Computed values

anatase-type zirconium dioxide (I4_1/amd, no. 141), uniaxial strain ∥ [001]: -1.5% | DFT-PBEsol (remark: without LO-TO splitting) | highest zone-center phonon: 609 cm⁻¹; vs measured: unstrained ZrO2 (monoclinic, P21/c): highest zone-centre phonon = 757 cm⁻¹ (highest Raman-active mode, Raman spectroscopy)
Zr3Te2S (R32), -0.8% biaxial strain in the (0001) plane | DFT-PBE (remark: without LO-TO splitting) | highest zone-center phonon: 252 cm⁻¹
GeBiSbTe4 (I-4m2, no. 119) | SevenNet-0 (machine-learned potential) (remark: without LO-TO splitting) | highest zone-center phonon: 104 cm⁻¹
hafnium zirconium nitride Hf2Zr2N3 (R3m, no. 160) | PET-OMAD-S (machine-learned potential) (remark: without LO-TO splitting) | highest zone-center phonon: 589 cm⁻¹
scandium lead bismuth oxide ScPb2BiO6 (Fm-3m, no. 225) | DFT-PBE (remark: without LO-TO splitting) | highest zone-center phonon: 718 cm⁻¹
niobium tungsten sulfide NbWS4, 2D sheet | PET-OMat-S (machine-learned potential) (remark: without LO-TO splitting) | highest zone-center phonon: 412 cm⁻¹
potassium vanadium niobium oxide K2VNbO6 (Fm-3m, no. 225) | MACE-MPA-0 (machine-learned potential) (remark: without LO-TO splitting) | highest zone-center phonon: 824 cm⁻¹
hcp Hf (P63/mmc), -0.75% biaxial strain in the (10-10) plane | DFT (r2SCAN) (remark: without LO-TO splitting) | highest zone-center phonon: 101 cm⁻¹
InTe (indium monotelluride) (C2/m, no. 12) | revPBE+D3(BJ) (remark: doubtful: it relaxed to a cell whose proportions differ from the given one's by over 8%; without LO-TO splitting) | highest zone-center phonon: 182 cm⁻¹
SiC2 (silicon dicarbide) (P-3m1, no. 164), (0001)-plane biaxial strain: -1% | DFT-PBEsol (remark: without LO-TO splitting) | highest zone-center phonon: 1185 cm⁻¹
Ge2ZrTiO6 (P4/mmm, no. 123) | DFT-PBE (remark: without LO-TO splitting) | highest zone-center phonon: 780 cm⁻¹
SrCaSn2O6 (P4/mmm) | SevenNet-l3i5+D3(BJ) (machine-learned potential) (remark: without LO-TO splitting) | highest zone-center phonon: 787 cm⁻¹
Ni-Al compound NiAl2 (Immm, no. 71), (001)-plane biaxial strain: -1.6% | DFT-PBE (remark: without LO-TO splitting) | highest zone-center phonon: 434 cm⁻¹
NiFe2 (Fm-3m) | DFT-PBE (remark: without LO-TO splitting) | highest zone-center phonon: 261 cm⁻¹
cassiterite (stannic oxide), (110)-plane biaxial strain: -0.75% | DFT-PBEsol (remark: without LO-TO splitting) | highest zone-center phonon: 749 cm⁻¹; vs measured: unstrained SnO2 (P42/mnm): highest zone-centre phonon = 781 cm⁻¹ (Raman)
ordered W0.5Mo0.5Si2 (P2, no. 3) | DFT-PBEsol (remark: without LO-TO splitting) | highest zone-center phonon: 451 cm⁻¹